DFT results

## triclinic Zn$_{4}$CaSrP$_{4}$ (#2), Ag-for-Zn substitution (site 2 of 2), site fraction 1/12
r²SCAN results
length of lattice vector a: 4.059 Å
b-axis lattice constant: 7.017 Å
unit-cell parameter c: 8.090 Å
⟨d$_{NN}$⟩ (dopant site, 4-fold coordination): 2.542 Å
relative change in mean atomic volume: 0.629 %

## 4H-silicon carbide, N-for-C substitution (site 1 of 2), 25% N substitution
GGA-PBEsol results
length of lattice vector a: 3.078 Å
unit-cell parameter c: 9.912 Å
⟨d$_{NN}$⟩ (dopant site, 4-fold coordination): 1.884 Å
relative change in mean atomic volume: -1.813 %

## hexagonal sodium phosphide (#194)
GGA-PBEsol results
length of lattice vector a: 4.927 Å
unit-cell parameter c: 8.774 Å
crystallographic density D$_{x}$: 1.800 g/cm^3
mean nearest-neighbour distance: 2.869 Å
smallest interatomic separation: 2.844 Å
observed: a = 4.98, c = 8.797 Å (Na3As type), density = 1.74 g/cm³ (Na3As type, 298 K)

## orthorhombic NiPtGeSi (#31)
GGA-PBEsol results
length of lattice vector a: 3.528 Å
b-axis lattice constant: 5.454 Å
unit-cell parameter c: 5.882 Å
crystallographic density D$_{x}$: 10.40 g/cm^3
mean nearest-neighbour distance: 2.370 Å
smallest interatomic separation: 2.334 Å

## orthorhombic AlIn$_{3}$N$_{3}$Sb (#25)
GGA-PBEsol results
length of lattice vector a: 3.646 Å
b-axis lattice constant: 7.272 Å
unit-cell parameter c: 5.380 Å

## trigonal MoSSe (#156)
PBE+D3(BJ) results
length of lattice vector a: 3.212 Å
unit-cell parameter c: 24.82 Å
observed: MoSSe (P3m1): a = 3.25 Å (film, 1 layer, 13 K, STM height profile)

## Ta4NbC5 (R-3m), W substituting for Ta (site 1 of 2), 25% W
GGA-PBE results
length of lattice vector a: 3.155 Å
unit-cell parameter c: 38.59 Å
⟨d$_{NN}$⟩ (dopant site, 6-fold coordination): 2.206 Å
relative change in mean atomic volume: -1.345 %

## bcc iron (#229)
GGA-PBEsol results
length of lattice vector a: 2.803 Å
crystallographic density D$_{x}$: 8.425 g/cm^3
mean nearest-neighbour distance: 2.427 Å
smallest interatomic separation: 2.427 Å
observed: a = 2.87 Å (approximate), density = 7.86 g/cm³ (bc cubic, 293 K)

## In2Ga2As3Sb (Pm)
GGA-PBEsol results
length of lattice vector a: 6.909 Å
b-axis lattice constant: 4.207 Å
unit-cell parameter c: 7.366 Å
crystallographic density D$_{x}$: 5.551 g/cm^3
mean nearest-neighbour distance: 2.535 Å
conventional unit-cell parameter β: 90.20 degrees

## orthorhombic SnAu$_{6}$Ge (#25)
GGA-PBEsol results
length of lattice vector a: 4.828 Å
b-axis lattice constant: 5.918 Å
unit-cell parameter c: 4.999 Å

## MnCl2 (C2/m), Se substituting for Cl, 1 in 24
rVV10 results
length of lattice vector a: 6.388 Å
b-axis lattice constant: 3.677 Å
unit-cell parameter c: 6.199 Å
⟨d$_{NN}$⟩ (dopant site, 3-fold coordination): 2.506 Å
relative change in mean atomic volume: -0.126 %

## orthorhombic Ag$_{2}$TlI$_{3}$ (#63), Se-for-I substitution (2-fold site), site fraction 1/12
GGA-PBEsol results
length of lattice vector a: 10.34 Å
b-axis lattice constant: 14.13 Å
unit-cell parameter c: 5.629 Å
⟨d$_{NN}$⟩ (dopant site, 2-fold coordination): 2.527 Å
relative change in mean atomic volume: -1.563 %

## orthorhombic Ta$_{3}$HfO$_{8}$ (#47)
GGA-PBEsol results
length of lattice vector a: 2.973 Å
b-axis lattice constant: 6.895 Å
unit-cell parameter c: 6.962 Å
crystallographic density D$_{x}$: 9.881 g/cm^3
mean nearest-neighbour distance: 2.021 Å
average distance d$_{avg}$ from O to the 3 nearest atoms: 2.054 Å

## monoclinic nickel diphosphide
r²SCAN results
length of lattice vector a: 6.461 Å
b-axis lattice constant: 5.568 Å
unit-cell parameter c: 5.591 Å
crystallographic density D$_{x}$: 4.562 g/cm^3
mean nearest-neighbour distance: 2.193 Å
conventional unit-cell parameter β: 119.2 degrees
observed: a = 6.374, b = 5.616, c = 5.629 Å (single crystal, 100 K, single-crystal X-ray diffraction, on the paper's own axes), density = 4.62 g/cm³

## WMoB4 (R3m), C substituting for B (site 3 of 4), 6.25% C
DFT-LDA results
length of lattice vector a: 2.967 Å
unit-cell parameter c: 20.92 Å
⟨d$_{NN}$⟩ (dopant site, 3-fold coordination): 1.680 Å
relative change in mean atomic volume: -0.671 %

## tetragonal Nb$_{2}$Ti$_{3}$N$_{5}$ (#139)
GGA-PBEsol results
length of lattice vector a: 3.025 Å
unit-cell parameter c: 21.46 Å
crystallographic density D$_{x}$: 6.758 g/cm^3
mean nearest-neighbour distance: 2.102 Å
smallest interatomic separation: 2.035 Å

## monoclinic Na$_{2}$K$_{2}$SiGeAs$_{4}$ (#5)
GGA-PBE results
length of lattice vector a: 9.367 Å
b-axis lattice constant: 12.93 Å
unit-cell parameter c: 6.538 Å
crystallographic density D$_{x}$: 3.046 g/cm^3
mean nearest-neighbour distance: 2.755 Å
average distance d$_{avg}$ from Ge to the 4 nearest atoms: 2.485 Å

## alpha-gallium oxide (#167), Pb-for-Ga substitution, site fraction 1/16
GGA-PBE results
length of lattice vector a: 5.128 Å
unit-cell parameter c: 13.76 Å
⟨d$_{NN}$⟩ (dopant site, 6-fold coordination): 2.284 Å
relative change in mean atomic volume: 3.712 %

## hexagonal HfW$_{3}$S$_{8}$ (#187), Sc-for-W substitution (site 2 of 2), site fraction 1/9
PBE+D3(BJ) results
length of lattice vector a: 3.275 Å
unit-cell parameter c: 23.99 Å
⟨d$_{NN}$⟩ (dopant site, 6-fold coordination): 2.541 Å
relative change in mean atomic volume: 1.729 %

## cubic Cd$_{4}$S$_{3}$Se (#215), Sb-for-S substitution, site fraction 1/12
GGA-PBE results
length of lattice vector a: 6.043 Å
⟨d$_{NN}$⟩ (dopant site, 4-fold coordination): 2.780 Å
relative change in mean atomic volume: 2.051 %

## trigonal iridium ditelluride, Nb-for-Ir substitution, 25% Nb substitution
PBE+D3(BJ) results
length of lattice vector a: 3.840 Å
unit-cell parameter c: 5.822 Å
⟨d$_{NN}$⟩ (dopant site, 6-fold coordination): 2.788 Å
relative change in mean atomic volume: 3.612 %

## CdMg4O5 (I-4m2), N substituting for O (site 3 of 3), 20% N
r²SCAN results
length of lattice vector a: 3.237 Å
unit-cell parameter c: 24.82 Å
⟨d$_{NN}$⟩ (dopant site, 4-fold coordination): 2.100 Å
relative change in mean atomic volume: 2.784 %

## cubic Pt (platinum) (#225)
GGA-PBEsol results
length of lattice vector a: 3.919 Å
crystallographic density D$_{x}$: 21.53 g/cm^3
mean nearest-neighbour distance: 2.771 Å
average distance d$_{avg}$ from Pt to the 12 nearest atoms: 2.771 Å
observed: a = 3.92 Å (fcc), density = 21.45 g/cm³ (native platinum)

## monoclinic ReMoS$_{2}$Te$_{2}$ (#8)
PBE+D3(BJ) results
length of lattice vector a: 12.89 Å
b-axis lattice constant: 3.262 Å
unit-cell parameter c: 5.730 Å
crystallographic density D$_{x}$: 8.388 g/cm^3
mean nearest-neighbour distance: 2.489 Å
conventional unit-cell parameter β: 98.67 degrees

## trigonal GaInPAs (#156)
GGA-PBEsol results
length of lattice vector a: 4.063 Å
unit-cell parameter c: 20.16 Å

## monoclinic Al$_{3}$Ga$_{2}$As$_{5}$ (#8)
r²SCAN results
length of lattice vector a: 6.950 Å
b-axis lattice constant: 4.013 Å
unit-cell parameter c: 16.53 Å

## monoclinic CdPb$_{5}$Te$_{6}$ (#12)
r²SCAN results
length of lattice vector a: 7.923 Å
b-axis lattice constant: 13.70 Å
unit-cell parameter c: 7.946 Å
crystallographic density D$_{x}$: 7.833 g/cm^3
mean nearest-neighbour distance: 3.161 Å
average distance d$_{avg}$ from Cd to the 6 nearest atoms: 3.111 Å

## Hf2Zr3NbN6 (P3m1), Ta substituting for Zr (site 3 of 3), 16.7% Ta
GGA-PBEsol results
length of lattice vector a: 3.095 Å
unit-cell parameter c: 16.35 Å
⟨d$_{NN}$⟩ (dopant site, 6-fold coordination): 2.220 Å
relative change in mean atomic volume: -1.042 %

## 2H-tungsten diselenide (#194), In-for-W substitution, site fraction 1/8
PBE+D3(BJ) results
length of lattice vector a: 3.341 Å
unit-cell parameter c: 12.70 Å
⟨d$_{NN}$⟩ (dopant site, 6-fold coordination): 2.671 Å
relative change in mean atomic volume: 3.217 %

## cubic Al$_{4}$GaCuO$_{8}$ (#216)
DFT-LDA results
length of lattice vector a: 8.011 Å

## HfTiN2 (P4/mmm), Mo substituting for Hf, 1 in 8
GGA-PBEsol results
length of lattice vector a: 3.084 Å
unit-cell parameter c: 4.350 Å
⟨d$_{NN}$⟩ (dopant site, 6-fold coordination): 2.189 Å
relative change in mean atomic volume: -0.993 %

## chalcopyrite silver aluminum sulfide
GGA-PBEsol results
length of lattice vector a: 5.630 Å
unit-cell parameter c: 10.44 Å
observed: a = 5.7, c = 10.26 Å (chalcopyrite, 298 K)